HSE06@PBE predicts that ZrSnHf2Si4O16 (Immm) (-2.4% biaxial strain in the (001) plane) has a calculated band gap of 4.21 eV.
PBE gives B4SbP3 (P-43m) (+3% biaxial strain in the (110) plane) a calculated band gap of 0.66 eV.
HSE06@PBE predicts that Tl2NCl (Pmn2_1) (in the In2NCl lattice) (remark: doubtful: the step to a band edge, which was taken from another method's bands, may not hold here) has a calculated smallest direct gap of 0.990 eV.
MACE-MPA-0 (machine-learned potential) predicts that ordered Zr0.4Ti0.6N (R-3m) ((0001) plane strained biaxially by -3%) has an energy relative to the unstrained cell of 26.29 meV/atom and a mean in-plane stress, positive in tension of -13.67 GPa.
PBEsol gives ZnSiO3 (Ibam) ((001) plane strained biaxially by +3%) a volume of 14.7 Å³/atom. When unstrained ZnSiO3 (C2/c) is measured, the volume is 11.05 Å³/atom (diffraction).
PBE+D3(BJ) gives AlBP2 (P-6m2) a volume of 19.9 Å³/atom.
PBEsol predicts that ordered In0.8Ga0.2P (R3m) has a lowest optical phonon at the zone centre (negative if imaginary) of 39.43 cm⁻¹.
PBE gives Hg3Cd4SeTe6 (Cm) (remark: doubtful: so small a gap may close between the k-points) a calculated band gap of 0.03 eV.
r²SCAN gives In3AlP4 (P-43m) (-2.4% biaxial strain in the (001) plane) a lowest optical phonon at the zone centre (negative if imaginary) of 67.33 cm⁻¹ and a mean electronic relative permittivity of 8.840.
PBEsol gives Sr3CdPtO6 (R-3c) (remark: doubtful: it includes the strain energy of another functional's geometry) a formation energy of -2.03 eV/atom.
r²SCAN predicts that quartz-type GeO2 has a calculated smallest direct gap of 4.151 eV. In experiments on it, the band gap is 6.6 eV (hexagonal, quartz type).
PBE+U gives HgMnV3O10 (C2/m) a magnetic moment of 0.20 μB/atom.
PBEsol gives MgZn2O3 (Cm) (in the CdZn2O3 lattice) a mean distance to the nearest neighbour of 2.040 Å and a mean distance from the Mg site to its 4 nearest neighbours of 2.043 Å.
SevenNet-l3i5 (machine-learned potential) predicts that BaSrCoNiO5 (Pmmm) ((100) plane strained biaxially by -4.5%) has a volume of 12.8 Å³/atom.
PBE predicts that HfTa3N4 (P4/mmm) has a volume of 11.0 Å³/atom.
GFN1-xTB (tight binding) predicts that ordered Ge0.25Si0.75 (Cm) (uniaxial strain ∥ [001]: +2%) (remark: doubtful: the gap is so narrow that the bands may be inverted) has a hole mass (harmonic mean over directions) of 0.400 m_e.
Tersoff (force field) gives GeSi13 (Cm) ((001) plane strained biaxially by -4.5%) a volume of 19.2 Å³/atom.
PET-MAD-S 1.6 (machine-learned potential) predicts that Hf4CN3 (Cmmm) (uniaxial strain ∥ [100]: -1.5%) has an energy relative to the unstrained cell of 2.921 meV/atom and a uniaxial stress, positive in tension of -5.160 GPa.
PBE predicts that PbSnZr2O6 (P4/mmm) (remark: doubtful) has an electron effective mass of 0.26 m_e.
SevenNet-l3i5 (machine-learned potential) gives HP3-SiS2 (uniaxial strain ∥ [100]: -3%) a volume of 22.9 Å³/atom. Measurements on unstrained SiS2 (I-42d) find a volume of 21.34 Å³/atom (diffraction).
PBE predicts that Ga2Se3 (R-3c) has a volume of 22.9 Å³/atom. Experiment gives Ga2Se3 (Cc) a volume of 24.56 Å³/atom (diffraction).
HSE06@PBE gives an isolated sheet of ZrSnS4 (+0.5% in-plane biaxial strain) a calculated band gap of 1.15 eV.
PBE predicts that ordered CdS0.5Se0.5 (Pmc2_1) (Pmc21 ordering, 25% unlike pairs) has a volume of 27.8 Å³/atom.
rVV10 predicts that CoTaSe2Te2 (P-6m2) has a formation energy of -0.36 eV/atom.
HSE06 predicts that CuAu-I ordered InGaAs2 (P-4m2) has a calculated band gap of 0.76 eV. In experiments on Ga0.5In0.5As (alloy, F-43m), the band gap is 0.72 eV (polycrystal, 300 K, direct, n = 5e16 to 2.5e18 cm-3, photoconductivity).
PET-MAD-S 1.6 (machine-learned potential) predicts that MoPb2 (P6222) has an elastic constant C44 of 48.77 GPa, a Poisson's ratio (Hill average) of 0.284, a longitudinal speed of sound in a polycrystal of 3.532 km/s, a transverse speed of sound in a polycrystal of 1.940 km/s and an elastic Debye temperature of 229.4 K.
GW (G0W0 from PBE) predicts that rock-salt CsBr (Fm-3m) has a calculated smallest direct gap of 6.661 eV. Experiment gives CsBr (Pm-3m) a band gap of 7.3 eV.
LDA gives TaW3S6Te2 (P-6m2) a density of states within about 0.4 eV of the Fermi level of 0.214 states/eV per atom.
LAK predicts that SnSi2 (C2/m) has a calculated band gap of 0.00 eV.
AM05 predicts that MnBi (P6_3/mmc) ((0001) plane strained biaxially by +2.4%, remaining dimensions unchanged) has a magnetic moment of 1.76 μB/atom. Experimentally, unstrained MnBi (NiAs type, low-temperature phase, P63/mmc) has a saturation moment per atom of 1.92 μB.
PBEsol predicts that Fe3Co2Ni (Cmmm) has a density of states within about 0.2 eV of the Fermi level of 1.031 states/eV per atom, a spin polarisation near the Fermi level of -73.35 % and a largest spin moment on one atom of 2.745 μB.
SevenNet-l3i5 (machine-learned potential) predicts that SrCaTi2O6 (Cmmm) ((001) plane strained biaxially by +1%) has an energy relative to the unstrained cell of 2.157 meV/atom and a mean in-plane stress, positive in tension of 2.877 GPa.